DFT results

1. ZrNb2C2 (Immm): PBEsol+DMFT at 600 K with a fixed double counting magnetic ions' share of the states at the poorer edge of the gap by DMFT, taken as 0 if there is no gap or a wide band sets it 0.00 %
2. Sr3Ir4Pb13 (Pm-3n): DFT-r2SCAN bulk modulus 66 GPa
3. tetragonal Ba₂NdCu₃O₆ (P4/mmm): DFT-r2SCAN energy of formation -2.09 eV/atom
4. orthorhombic Cs₂SnBi₂ (Ibam): r2SCAN+rVV10 volume 48.8 Å³/atom
5. triclinic Ca₃Ga₃N₅ (P1̄): DFT-HSE06 calculated least direct gap 2.92 eV
6. chalcopyrite lithium gallium ditelluride: r2SCAN+rVV10 net moment 0.00 μB/atom
7. tetragonal Zr₂TcIn (P4/mmm): DFT-r2SCAN energy of formation -0.46 eV/atom
8. orthorhombic BaY₂NiO₅ (Immm): r2SCAN+U net moment 0.00 μB/atom
9. tetragonal scheelite bismuth vanadium tetraoxide (I4₁/a): DFT-r2SCAN bulk modulus 138 GPa; vs experiment: BiVO4 (C2/c): bulk modulus = 150 GPa
10. BaAl2O(BO3)2 (R32): diffusion Monte Carlo on cohesion (with LDA's fixed nodes) cohesive energy by diffusion Monte Carlo 6.47 eV per atom
11. SrCaSn (Pnma), (102) surface: r2SCAN+rVV10 surface energy 0.83 J/m2
12. MgZn4Te5 (P3m1): DFT-HSE06 calculated band gap 2.27 eV
13. hexagonal Sm₃FeAlS₇ (P6₃): DFT-r2SCAN (remark: 4f moments left out) net moment 0.00 μB/atom
14. triclinic SrSi₇P₁₀ (P1): DFT-r2SCAN volume 20.3 Å³/atom
15. monoclinic Ag₂B₂Te₃S (C2): derived from DFT (r2SCAN) band gap of the r2SCAN run from which G0W0 starts 1.22 eV
16. Ca2CuIn3 (Cm): the RPA on formation and cohesion (on r2SCAN's orbitals) cohesive energy by the RPA 2.66 eV per atom
17. tetragonal Ti₂CoNi (P4/mmm): DFT-r2SCAN largest atomic moment 1.48 μB, magnetisation 0.00 T, size of the spin polarisation at Fermi level 0.00 %, lead of parallel spins over the best other order -22 meV per magnetic atom
18. Ti4MoCo (Amm2), (106) surface: DFT-r2SCAN surface energy 2.30 J/m2
19. monoclinic Ca₃CoMnO₆ (C2/c): PBEsol+DMFT at 600 K, paramagnetic largest instantaneous local moment along one axis by DMFT 3.11 μB, paramagnet's largest lasting local moment along one axis by DMFT 2.93 μB, gap of the paramagnet by DMFT 2.4 eV; vs experiment: Ca3CoMnO6 (R-3c): band gap = 1.73 eV (film, UV-visible absorption)
20. purpurite (manganese(III) orthophosphate): PBEsol+DMFT at 600 K magnetic ions' share of the states at the poorer edge of that gap 68 %
21. Cd2TeS (P-4m2): HSE06+D3 bulk modulus in HSE06 55 GPa, shear modulus in HSE06 15 GPa, Young's modulus in HSE06 40 GPa, mean sound speed 1.835 km/s, shear modulus of the softest plane and direction 8.5 GPa
22. trigonal NbVCl₆ (P3̄1m): r2SCAN+U+rVV10 Debye mean of the sound speeds 1.87 km/s, highest sound speed in any direction 4.92 km/s, lowest sound speed in any direction 1.30 km/s, acoustic impedance of a polycrystal 9.3 MRayl, least lattice thermal conductivity at 300 K by Cahill's model 0.43 W/(m K)
23. cubic Co₃InN (Pm3̄m), (111) facet: DFT-r2SCAN work function 4.74 eV
24. orthorhombic CsCu₂Cl₃ (Cmcm): DFT-HSE06 calculated least direct gap 3.44 eV, calculated band gap with spin-orbit coupling 3.42 eV; vs experiment: CsCu2Cl3 (Cmcm): optical gap = 4.33 eV (film, 90 K, optical absorption)
25. tetragonal LaRu₂Si₂ (I4/mmm), spin polarization neglected: DFT-r2SCAN volume 17.9 Å³/atom
26. MnNi6Zn (P4/mmm): DFT-r2SCAN volume 11.1 Å³/atom
27. rhombohedral Li₄Fe₃AlO₈ (R3̄m): r2SCAN+U net moment 0.00 μB/atom
28. TaWSi (Pnma): DFT-r2SCAN bulk modulus 253 GPa
29. orthorhombic La₂Ru₅B₄ (Fmmm), (010) facet: DFT-r2SCAN work function 2.46 eV
30. orthorhombic CrTiO₄ (Cmmm): DFT-r2SCAN net moment 0.33 μB/atom
31. rhombohedral AgSb₂Te₄ (R3̄m): r2SCAN+rVV10 energy of formation -0.11 eV/atom
32. AlRu2O6 (P321): DFT-r2SCAN energy of formation -1.70 eV/atom